Calculated properties

Crystal	Space group	System	Theory	Remark	Result	measured
Al$_4$B$_4$N$_7$As	Pm	-	r2SCAN+rVV10	-	a 6.920 angstrom; lattice parameter b 2.871 angstrom; cell parameter along the c axis 9.879 angstrom; cell angle beta (conventional cell) 93.61 °	-
CdFeO2	R-3m	N substituting for O, 25% N	PBE	doubtful	a 3.129 angstrom; cell parameter along the c axis 16.51 angstrom	-
Cr$_2$BaAs$_2$	I4/mmm	-	PBEsol	not the ground state	a 4.031 angstrom; cell parameter along the c axis 12.85 angstrom; crystal density 6.222 g/cm3; mean NN distance 2.617 angstrom; shortest interatomic distance 2.418 angstrom	a = 3.967, c = 13.621 Å (Guinier powder XRD)
ordered Hf$_{0.25}$Zr$_{0.75}$O$_2$	Pmm2	F$_{O}$ (site 6 of 6), 1 in 16	PBE	-	a 3.443 angstrom; lattice parameter b 7.764 angstrom; cell parameter along the c axis 5.206 angstrom; average bond length at the dopant site (2 nearest neighbors) 2.245 angstrom; per-atom volume change ΔV/V$_0$ 0.909 %	-
InSb	Cmcm	-	PBE	-	a 6.101 angstrom; lattice parameter b 6.255 angstrom; cell parameter along the c axis 18.45 angstrom	-
SnCaRb$_2$Cl$_6$	R3	-	PBE	-	a 7.775 angstrom; cell parameter along the c axis 18.77 angstrom	-
B2 GaRu	-	-	r²SCAN	-	a 3.000 angstrom	a = 3.01 Å (diffraction)
MoSnO$_5$	P2$_1$/m	-	rev-vdW-DF2	-	a 6.534 angstrom; lattice parameter b 3.881 angstrom; cell parameter along the c axis 6.989 angstrom; crystal density 5.524 g/cm3; mean NN distance 1.879 angstrom; cell angle beta (conventional cell) 91.72 °	-
ordered Ga$_{0.25}$Al$_{0.75}$As$_{0.5}$Sb$_{0.25}$P$_{0.25}$	Pm	-	PBEsol	-	a 7.024 angstrom; lattice parameter b 4.060 angstrom; cell parameter along the c axis 7.031 angstrom	-
Pt	-	-	PBE	-	a 3.968 angstrom; crystal density 20.74 g/cm3; mean NN distance 2.806 angstrom; shortest interatomic distance 2.806 angstrom	a = 3.92 Å (fcc), density = 21.5 g/cm³ (fc cubic, 293 K)
CuPt-ordered In$_{0.5}$Ga$_{0.5}$As	R3m	S$_{As}$ (next to 1 Ga and 3 In), 1 in 14	PBEsol	-	a 4.158 angstrom; cell parameter along the c axis 20.45 angstrom; average bond length at the dopant site (4 nearest neighbors) 2.572 angstrom; per-atom volume change ΔV/V$_0$ 0.099 %	-
Sr2HfSnO6	I4/m	-	PBEsol	-	a 5.699 angstrom; cell parameter along the c axis 8.228 angstrom	-